DFT results

copper indium telluride (space group R3m) by optB88-vdW → atomic volume 31.0 Å^3/atom [observed: CuInTe2 (I-42d): volume 29.33 Å³/atom (diffraction)]
CrTiCN (space group R3m), +2% biaxial strain in the (0001) plane by PET-OMat-S (machine-learned potential) (remark: not the ground state) → atomic volume 9.6 Å^3/atom
Ti2MoPt (space group Fm-3m) by EAM (force field) → atomic volume 16.6 Å^3/atom
ZrNb5CN5 (space group P4mm), -0.8% uniaxial strain along [001] by GGA-PBEsol → atomic volume 10.8 Å^3/atom
Ge2SbScTe5 (space group P3m1) by rev-vdW-DF2 → atomic volume 29.1 Å^3/atom
frohbergite (iron ditelluride) by PET-OMat-S (machine-learned potential) → atomic volume 21.3 Å^3/atom [observed: volume 21.44 Å³/atom (diffraction)]
PbP (space group Fm-3m), at 4 GPa by GGA-PBEsol → atomic volume 22.2 Å^3/atom
KBe2BO3F2 (space group R-3c) by PBE+D3 → atomic volume 12.0 Å^3/atom [observed: volume 11.77 Å³/atom (298 K, diffraction)]
tungsten diarsenide (space group I4/mmm) by PBE+D3(BJ) (remark: doubtful: it relaxed to a cell whose proportions differ from the given one's by over 8%) → atomic volume 17.3 Å^3/atom
Pb2YTaF12 (space group C222) by PET-MAD-S 1.6 (machine-learned potential) → atomic volume 14.5 Å^3/atom
KScSn2O6 (space group Amm2), at 10 GPa by GGA-PBE → atomic volume 12.8 Å^3/atom
Sr3P4 (space group Fdd2) by r2SCAN meta-GGA → atomic volume 26.1 Å^3/atom [observed: volume 25.90 Å³/atom (diffraction)]
TiCoIrAl (space group Pmmm) by GGA-PBE → atomic volume 13.6 Å^3/atom
Ca2SnPCl3 (space group P4/mmm) by r2SCAN meta-GGA → atomic volume 27.0 Å^3/atom
Ir2Pt2AlAs (space group P4mm) by GGA-PBEsol → atomic volume 15.4 Å^3/atom
sodium orthosilicate (space group P-1), -3% uniaxial strain along [010] by PET-OMat-S (machine-learned potential) → atomic volume 13.0 Å^3/atom [observed: unstrained Na4SiO4 (P-1): volume 12.71 Å³/atom (diffraction)]